Compound; Space group; System; measured; Method; Heat of formation [eV/atom]
arsenopyrite-type RhP2; P21/c; -; -; r²SCAN+rVV10; -0.75
BaSrSiO4; #36; -; -; r²SCAN; -3.19
KClO4; P6222; no spin; KClO4 (orthorhombic, Pnma): formation enthalpy -433.5 kJ/mol (298 K); r²SCAN; -0.71
sodium phosphate monobasic (NaH2PO4); #43; -; NaH2PO4 (P21/c): formation enthalpy -1536.8 kJ/mol (298 K); HSE06; -1.86
ordered In0.5Al0.5P; #122; -; -; HSEsol; -0.52
Cu2ScSnSe4; #6; no spin; -; r²SCAN; -0.77
Rb2NaInP2; Ibam; -; -; r²SCAN; -0.58
Mn3Rh4As; #166; -; -; r²SCAN+rVV10; -0.50
K2V3O8; #1; -; -; r²SCAN; -2.53
SrBi3; #221; -; -; r²SCAN; -0.48
TaMo2N3; #31; -; -; PBE; -0.63
Pd2Ga; I4/mmm; -; Pd2Ga (Pnma): formation enthalpy -193 kJ/mol (give or take 0.021, by high-temperature direct synthesis calorimetry); r²SCAN; -0.57
Nd3Tl4; #148; -; -; PBE; -0.38
TiMn3P2; #31; -; -; r²SCAN; -0.79
VIBr2; #40; -; -; r²SCAN+rVV10; -0.98
Na2AgSb; Cmcm; -; -; r²SCAN+rVV10; -0.43
Bi2GeTe4; R-3m; -; formation enthalpy -149.8 kJ/mol (powder, 298 K, EMF of concentration cells); PBEsol; -0.18
KMn4AsSe3; #38; -; -; r²SCAN+rVV10; -0.86
LaAuAl; P-6m2; -; -; r²SCAN; -0.78
boron oxyfluoride (BOF); #36; -; B3O3F3 (phase not stated): formation enthalpy -2454 kJ/mol (298.15 K, solution calorimetry); HSE06+D3; -2.67
RbNiMoF6; #216; -; -; r²SCAN; -2.58
LiAgBaF6; I-4; -; -; r²SCAN+rVV10; -2.60
gadolinium monotelluride (GdTe); #221; -; -; PBE; -1.29
Ba3Ni2O4(PO4)2; #12; -; -; r²SCAN+U; -2.43